Calculated properties

At the HSE06 level, Li2UI6 (P-31c) shows a high-frequency dielectric constant of 4.18, an optical refractive index of 2.04, a birefringence magnitude of 0.097, an optical reflectivity at photon energies below E_g of 0.118 and an optical polarizability of 39.9 Å³ per formula unit.
At the r²SCAN level, BaPd2As2 (P4/mmm) shows a barium phonon band centre of 79 cm^-1, a palladium phonon band centre of 101 cm^-1 and an arsenic phonon band centre of 148 cm^-1.
According to r²SCAN, cubic CaCu3Co4O12 (#204) has an E_form of -1.3 eV per atom.
As measured, ZnFe2O4 (Fd-3m) has a highest zone-centre phonon of 647 cm⁻¹ (spinel, 300 K, Raman spectroscopy). According to r2SCAN+U, normal spinel zinc iron oxide (remark: without LO-TO splitting) has a top zone-centre optical mode of 663 cm^-1.
At the r2SCAN+rVV10 level, alpha-Bi2O2(SeO3) (#39) shows a pressure coefficient dω/dp of the highest optical phonon of 3.7 cm-1/GPa, a Grüneisen parameter of the highest-frequency mode of 0.22, a lowest Grüneisen parameter among modes from 50 cm-1 upward of -1.4 and a K_0 of 50 GPa.
According to r²SCAN, Na2Mg2RuH8 (Pbam) has a high-frequency dielectric constant of 3.58, an ε_0 − ε_∞ of 6.57, an optical refractive index of 1.89, a birefringence magnitude of 0.167, an optical reflectivity at photon energies below E_g of 0.095 and an optical polarizability of 15.0 Å³ per formula unit.
According to r2SCAN + SOC, CuGaTeSe (R3m) (remark: The undoped crystal's own electrons and holes change the coefficient by 10 μV/K or more up to 10²⁰ per cm³ at 300 K, up to 10²¹ at 600 K and up to 10²¹ at 900 K, and the second set's often at heavier doping and lower temperature too. Those values, of which some even have their sign reversed, hang on the overlap, and on giving electrons and holes the same relaxation time. r2SCAN can close a real gap. HSE06 gives these bands no gap) has a ratio of electrical conductivity to relaxation time at 300 K without doping of 46 ×10¹⁸ per Ω m s, a ratio of electrical conductivity to relaxation time at 600 K without doping of 54 ×10¹⁸ per Ω m s and a ratio of electrical conductivity to relaxation time at 900 K without doping of 63 ×10¹⁸ per Ω m s.
According to r²SCAN, monoclinic Ga7BN8 (#8) (remark: signs depend on the cell's orientation) has a piezoelectric matrix element e11 (stress-charge form) of -0.63 C m⁻², a piezoelectric matrix element e12 (stress-charge form) of 0.29 C m⁻², a piezoelectric matrix element e13 (stress-charge form) of 0.33 C m⁻², a piezoelectric matrix element e15 (stress-charge form) of 0.01 C m⁻², a piezoelectric matrix element e24 (stress-charge form) of 0.39 C m⁻² and a piezoelectric matrix element e26 (stress-charge form) of 0.09 C m⁻².
According to r²SCAN, tetragonal HgBeSe2 (#115) has a maximum longitudinal piezoelectric modulus e of 0.32 C m⁻², a max. longitudinal piezo coefficient d of 5.0 pC/N, a magnitude of the hydrostatic piezoelectric strain constant of 0.0 pC/N, a maximum longitudinal piezoelectric voltage coefficient of 32.5 mV m/N, a highest thickness coupling coefficient k_t² of 0.6 % and a thin-film piezo coefficient e31f (max.) of 0.41 C m⁻².
According to r2SCAN + SOC, holes in C11H16N2O6Zn (P1) (remark: The holes are so heavy that they may hop rather than move in bands, which the calculation assumes) has a S at carrier concentration 1e+18 cm⁻³ and T = 900 K of 782 uV/K, a S at carrier concentration 1e+19 cm⁻³ and T = 900 K of 583 uV/K, a S at carrier concentration 1e+20 cm⁻³ and T = 900 K of 385 uV/K and a S at carrier concentration 1e+21 cm⁻³ and T = 900 K of 185 uV/K.
At the r2SCAN+U level, trigonal BiNiTeO6 (#163) (remark: has imaginary modes; without LO-TO splitting) shows a top zone-centre optical mode of 661 cm^-1.
According to r2SCAN + SOC, electrons in PdSeO3 (C2/m) (remark: The undoped crystal's own electrons and holes change the coefficient by 10 μV/K or more up to 10¹⁸ per cm³ at 600 K and up to 10¹⁹ at 900 K, and the second set's often at heavier doping and lower temperature too. Those values hang on the gap, and on giving electrons and holes the same relaxation time. r2SCAN usually makes a gap too narrow. HSE06 gives these bands a gap of 2.18 eV) has a S at carrier concentration 1e+18 cm⁻³ and T = 900 K of -175 uV/K, a S at carrier concentration 1e+19 cm⁻³ and T = 900 K of -358 uV/K, a S at carrier concentration 1e+20 cm⁻³ and T = 900 K of -290 uV/K and a S at carrier concentration 1e+21 cm⁻³ and T = 900 K of -106 uV/K.